When Pb2SnTi3O9 (Cmmm) is calculated with HSE06, the calculated Eg is 2.37 eV.
We ran PBEsol on BaZn3Si (#129) and found that its calculated Eg is 0.00 eV.
We ran HSE06 on Rb2O8IBr (#119) and found that its calculated Eg is 4.71 eV.
When RaPb2P2 (#164) is calculated with SCAN0, the calculated Eg is 1.14 eV.
We ran HSE06 on TiMo2Si3Ge3 (#5) (-1.2% uniaxial strain along [010]) and found that its calculated Eg is 0.00 eV.
When Mg5SnSTeSe4 (Cm) is calculated with PBEsol, the calculated Eg is 0.85 eV.
When LaZr (Pm-3m) is calculated with HSEsol, the calculated Eg is 0.00 eV.
When CsBaTeF (#129) is calculated with HSE06, the calculated Eg is 2.06 eV.
When WRhCoCu (#216) is calculated with HSE06, the calculated Eg is 0.00 eV.
When ZnAl2O4 (#111) (on the lattice of CdAl2O4) is calculated with HSE06, the calculated Eg is 4.12 eV.
We ran r²SCANh on anti-La2O3-type Mg3N2 (+3% biaxial strain in the (11-20) plane) and found that its calculated Eg is 2.70 eV. When unstrained Mg3N2 (Ia-3) is measured, the band gap is 2.8 eV.
We ran HSE06 on GeC (#160) and found that its calculated Eg is 2.84 eV.
We ran HSE06 on TaRh2Al5 (#139) (at 6 GPa) and found that its calculated Eg is 0.00 eV.
We ran SCAN0 on chalcopyrite CuGaS2 (#122) (-2% uniaxial strain along [110]) and found that its calculated Eg is 3.13 eV. Measurements on unstrained CuGaS2 (I-42d) find a band gap of 2.43 eV.
When In4AlPAs4 (Cm) (-1% biaxial strain in the (001) plane) is calculated with HSE06, the calculated Eg is 0.99 eV.
When CO2 (#62) is calculated with MGGAC, the calculated Eg is 7.90 eV.